{"compound": "CuInPt", "space_group": "F-43m", "method": "PBEsol", "remark": "without LO-TO splitting", "highest zone-center phonon [cm-1]": 218}
{"compound": "O5SnW", "space_group": "Pmn21", "system": "(010) biaxial strain, ε = -4.5%", "method": "PBEsol", "volume [Å³/atom]": 13}
{"compound": "AsLiMn", "space_group": "P4/nmm", "method": "PBE", "volume [Å³/atom]": 15}
{"compound": "rhombohedral LaAlO3", "space_group": "R-3c", "system": "+2% biaxial strain in the (11-20) plane", "method": "LDA", "strain normal to the (11-20) plane [%]": -1.329}
{"compound": "hcp elemental iron", "system": "(10-10) biaxial strain, ε = +2.25%", "method": "r2SCAN", "remark": "doubtful", "lowest optical phonon at the zone centre (negative if imaginary) [cm⁻¹]": 224.0}
{"compound": "CoGeSi3Ti", "space_group": "C2", "method": "SevenNet-l3i5 (machine-learned potential)", "remark": "without LO-TO splitting", "highest zone-center phonon [cm-1]": 452}
{"compound": "zinc-blende InAs", "space_group": "F-43m", "system": "-2% biaxial strain in the (001) plane", "observed": "unstrained InAs (F-43m): volume 27.79 Å³/atom (diffraction)", "method": "PBE+D3", "volume [Å³/atom]": 29}
{"compound": "VWC2", "space_group": "P-6m2", "method": "PBEsol", "density [g/cm³]": 9.604, "mean distance to the nearest neighbour [Å]": 2.034, "lattice constant a [Å]": 3.524, "lattice constant c [Å]": 4.161, "mean distance from the V site to its 4 nearest neighbours [Å]": 2.046}
{"compound": "AlC3V4", "space_group": "P63/mmc", "system": "fixed V4InC3 cell", "method": "PBE", "mean distance to the nearest neighbour [Å]": 2.164, "mean distance from the Al site to its 12 nearest neighbours [Å]": 2.915}
{"compound": "ordered W0.5Mo0.5S1.75Se0.25", "system": "2D sheet, +0.5% equibiaxial in-plane strain", "method": "GFN1-xTB (tight binding)", "hole mass (harmonic mean over directions) [m_e]": 1.188, "energy relative to the unstrained cell [meV/atom]": 0.575, "mean in-plane stress, positive in tension [N/m]": 0.592}
{"compound": "HfO2", "space_group": "P42/mnm", "system": "on the lattice of TiO2", "method": "PBEsol", "lowest optical phonon at the zone centre (negative if imaginary) [cm⁻¹]": -220.7}
{"compound": "Co7Fe8Ni", "space_group": "P4/mmm", "system": "at 3 GPa", "method": "PBE", "volume [Å³/atom]": 11}
{"compound": "tetragonal strontium disilicide", "system": "uniaxial [001] strain of +2.4%, laterally clamped", "method": "r2SCAN", "mean distance to the nearest neighbour [Å]": 2.644, "shortest distance from Si to its first shell of neighbours [Å]": 2.343, "longest distance from Si to its first shell of neighbours [Å]": 2.524}
{"compound": "ordered Hg0.5Zn0.5S0.5Se0.5", "space_group": "P3m1", "method": "PBE", "lowest optical phonon at the zone centre (negative if imaginary) [cm⁻¹]": 31.17}
{"compound": "Mn3Sb2Ta3", "space_group": "Pmm2", "method": "vdW-DF-cx", "density of states within about 0.2 eV of the Fermi level [states/eV per atom]": 0.656, "spin polarisation near the Fermi level [%]": 28.22, "largest spin moment on one atom [μB]": 2.315}
{"compound": "cubic SrTiO3", "space_group": "Pm-3m", "system": "+3% uniaxial strain along [001], other dimensions held", "method": "r²SCAN+D3(BJ)", "energy relative to the unstrained cell [meV/atom]": 10.88, "uniaxial stress, positive in tension [GPa]": 9.331}